Computed values

Mg2Ir12As7 in P-6 by the learned potential PET-MAD, at its own relaxed structure and not DFT's -> V0 (MLIP-relaxed structure) 15.79 Å^3/atom, formation energy from a machine learning potential at its own optimized geometries -0.114 eV atom⁻¹, energy relative to competing phases from a machine-learning potential at its own optimized geometries 259 meV per atom
KLiCuPO4 in P1 by HSE06 -> net magnetic moment μ 0.0 μ_B/atom
HfSi2O6 in C2/c by r²SCAN -> net magnetic moment μ 0.0 μ_B/atom
Pd3B in P21/c, non-spin-polarized by r²SCAN -> average volume per atom 13 Å^3/atom; vs expt.: Pd3B (Pnma): volume 12.49 Å³/atom (diffraction)
SiCH2 in P3m1 by r²SCAN -> calculated E_gap 4.3 eV
Sc4Se3S3 in P21/m by r²SCAN+rVV10 -> bulk modulus B0 46 GPa
Ag2TeO3 in P21/c by r²SCAN -> crystallographic density Dx 7.09 g cm⁻³, E_hull (compound itself excluded from the hull) 32 meV per atom, atomisation energy per atom 3.39 eV atom⁻¹
CeGeAsO6 in P312 by r²SCAN -> average volume per atom 12 Å^3/atom
Sr3PbSc2As2O12 in Pn-3m by r²SCAN -> crystallographic density Dx 6.24 g cm⁻³, E_hull (compound itself excluded from the hull) 69 meV per atom, atomisation energy per atom 5.44 eV atom⁻¹
Rb2Co3Ga13(001) slab in Pmma, non-spin-polarized by r²SCAN+rVV10 -> E_vac − EF 1.6 eV
Sn(OH)F in P212121 by derived from HSE06, and from the study of self-trapping (r²SCAN+rVV10, with the carrier's self-interaction removed), with any spin-orbit correction -> calculated bandgap with any SOC correction, minus the depth of the hole polaron level 2.09 eV
full-Heusler LiIrGa2(111) slab by r²SCAN (remark: on (111), nearest to Li) -> activation barrier Ea for dissociative adsorption of H2(g) calculated with the r2SCAN functional 0.63 eV, kinetic barrier to dissociation of surface-bound H2 with the r2SCAN meta-GGA 0.72 eV, DFT-r2SCAN transition-state energy for bond cleavage in H2 0.63 eV